## BiSb3As6 [R3m]
HSE06+D3 results
volume: 23.6 Å³/atom

## BaSr2CaSnSeS4 [Pmn21]
r2SCAN+rVV10 results
volume: 27.7 Å³/atom

## LaBiOSe2 [P4/nmm]
r2SCAN+rVV10 results
volume: 24.9 Å³/atom

## IrPdIn2 [P4/mmm]
r²SCAN results
volume: 17.1 Å³/atom

## CsCuSiS4 [I4/mcm]
r²SCAN results
volume: 31.8 Å³/atom

## MgSi7C7 [P3m1]
GGA-PBEsol results
volume: 10.8 Å³/atom

## KBaNb2O5F [P4/mmm]
r²SCAN results
volume: 13.7 Å³/atom

## SiAs (silicon arsenide) [R3m]
r2SCAN+rVV10 results
volume: 22.8 Å³/atom

## Li2Ba3Mg2Ga8N12 [Cm]
r²SCAN results
volume: 13.0 Å³/atom

## SrGe5(P2Se6)3 [Pc]
r2SCAN+rVV10 results
volume: 25.5 Å³/atom

## MoBe4C3 [P63/mmc]
r²SCAN results
volume: 7.5 Å³/atom

## In2TeO6 [P321]
HSE06 results
volume: 12.3 Å³/atom

## NdBiTeO6 [P212121]
r²SCAN results
volume: 14.5 Å³/atom

## MgPtO3 [C2/m]
r²SCAN results
volume: 11.2 Å³/atom

## NaCd11 [I41/amd]
r²SCAN results
volume: 23.1 Å³/atom

## Zn8Se7S [F-43m]
HSE06 results
volume: 22.7 Å³/atom

## BaAg8 [Cmmm]
r²SCAN results
volume: 21.6 Å³/atom

## ZrCuAl4 [I4/mmm]
r²SCAN results
volume: 15.7 Å³/atom

## Na2MgGeTe4 [I-4]
r2SCAN+rVV10 results
volume: 33.8 Å³/atom

## ScZr2B2N2 [R-3m]
optB86b-vdW results
volume: 11.0 Å³/atom

## OsB (osmium monoboride) [P-6m2], no spin
r²SCAN results
volume: 10.3 Å³/atom

## RbNi2GaO6 [C2/m]
r2SCAN+U results
volume: 14.0 Å³/atom

## YSi2 (yttrium disilicide) [P6/mmm]
r²SCAN results
volume: 19.1 Å³/atom
experiment: volume = 17.53 Å³/atom (diffraction)

## Sc7As3Se6 [P4/mmm]
r²SCAN results
volume: 22.6 Å³/atom

## Tl3CuO2 [P41212]
r2SCAN+U results
volume: 23.2 Å³/atom

## Ti2InO [P63/mmc]
r2SCAN+rVV10 results
volume: 14.1 Å³/atom

## TiRuIrAl [F-43m]
r²SCAN results
volume: 13.9 Å³/atom

## GaGeTe3 [R3m]
r2SCAN+D4 results
volume: 30.1 Å³/atom

## HfSnS3 [P21/c]
r²SCAN results
volume: 23.4 Å³/atom
experiment: HfSnS3 (Pnma): volume = 23.42 Å³/atom (diffraction)

## ZnSi6C6 [P-3m1], no spin
HSE06 results
volume: 11.1 Å³/atom

## Ni2ZnIn [Fm-3m]
GGA-PBEsol results
volume: 13.2 Å³/atom

## SbICl2 [P21/c]
HSE06+D3 results
volume: 31.7 Å³/atom